Simulation summary

At the PBE level, CaZrPt4 (space group F-43m) shows a DOS within ~0.2 eV of EF of 0.550 states/eV per atom.
At the PBE+D3(BJ) level, Pb3ZnO4 (space group P4mm, no. 99) (uniaxial strain ∥ [100]: -0.5%) shows a static dielectric constant κ of 16.
At the PBEsol level, HfZrNi2Al2 (space group Amm2) shows a volume of 15 Å^3/atom.
According to PBE+D3(BJ), β-BiI (C2/m (form 1) before relaxation) has a minimum distance from Bi to any other atom of 3.041 Å.
According to PET-OMat-S (machine-learned potential), InCuSe2 (space group P-4m2, no. 115) (-1% equibiaxial strain in (001)) has a volume of 25 Å^3/atom. Experimentally, unstrained InCuSe2 (I-42d) has a volume of 24.26 Å³/atom (diffraction).
According to LDA, MoTaS4 (space group P-6m2, no. 187) (-2.4% equibiaxial strain in (0001)) has a DOS within ~0.2 eV of EF of 0.391 states/eV per atom.
According to PET-OMat-S (machine-learned potential), CdCu6Li (space group P4/mmm, no. 123) has a bulk modulus B0 of 102 GPa.
According to PBE+D3(BJ), NbCl4 (space group C2/m, no. 12) has a theoretical band gap Eg of 1.0 eV.
At the PBE level, ZrHfGe2O8 (space group C222, no. 21) shows a theoretical minimum vertical band gap of 2.808 eV.
According to PBEsol, orthorhombic ZnSiN2 (remark: doubtful) has a directional harmonic mean hole mass ⟨1/mh*⟩⁻¹ of 1.193 m_0.
According to PBE+D3(BJ), InS (space group Fm-3m, no. 225) has a volume of 22 Å^3/atom. Measurements on InS (Pnnm) find a volume of 23.29 Å³/atom (diffraction).
According to HSE06@PBE, Zn2GeSiN4 (space group P21, no. 4) has a theoretical band gap Eg of 4.2 eV.
According to MS2, V10Ge3Si3 (space group P-62m, no. 189) has a DOS within ~0.4 eV of EF of 0.704 states/eV per atom.
At the PET-OMAD-S (machine-learned potential) level, MoHfNa2O6 (space group R3, no. 146) (remark: without LO-TO splitting) shows an ω_max(Γ) of 889 cm-1.
According to PW91, Sn2GeSiO8 (space group I-4, no. 82) (remark: doubtful: it includes the strain energy of another functional's geometry) has a ΔEf of -1.8 eV per atom.
At the RPBE level, a two-dimensional structure of MoTaO4 (under an in-plane biaxial strain of +1.5%) shows a DOS within ~0.2 eV of EF of 0.280 states/eV per atom.
At the HSE06@PBE level, MoWO6 (space group Cmm2, no. 35) (uniaxial strain ∥ [001]: +1.5%) shows a theoretical minimum vertical band gap of 2.601 eV.
According to PET-OMat-S (machine-learned potential), Al5ScN6 (space group P3m1, no. 156) has a c44 of 75.10 GPa, a polycrystalline Poisson's ratio ν (Hill average) of 0.279, a longitudinal sound velocity vl (polycrystalline) of 9.651 km/s, an isotropic aggregate VS of 5.347 km/s and a θD^el of 791.1 K.
At the PBEsol level, orthorhombic perovskite ZrBaS3 (+3% equibiaxial strain in (100)) shows an energy relative to the unstrained structure of 11.21 meV atom⁻¹ and an average of the two in-plane principal stresses (tension taken as positive) of 2.503 GPa.
According to PBE0@PBE, AlLuSe3 (space group C2/m, no. 12) has a theoretical minimum vertical band gap of 2.929 eV.
According to HSE06@PBE, SnZn2GeO6 (space group R3, no. 146) has a theoretical minimum vertical band gap of 3.515 eV.
At the PBEsol level, AlIn2Sb3 (space group I-4m2, no. 119) (+1% equibiaxial strain in (001)) shows a min. optical phonon freq. at Γ (imag. as negative) of 39.34 cm-1.
At the r2SCAN level, BVO4 (space group I-4, no. 82) (uniaxial strain ∥ [110]: -0.8%) shows a directional harmonic mean hole mass ⟨1/mh*⟩⁻¹ of 2.236 m_0.
At the r2SCAN level, ZnMgO2 (space group R-3m, no. 166) (-3% equibiaxial strain in (0001)) shows a volume of 9 Å^3/atom.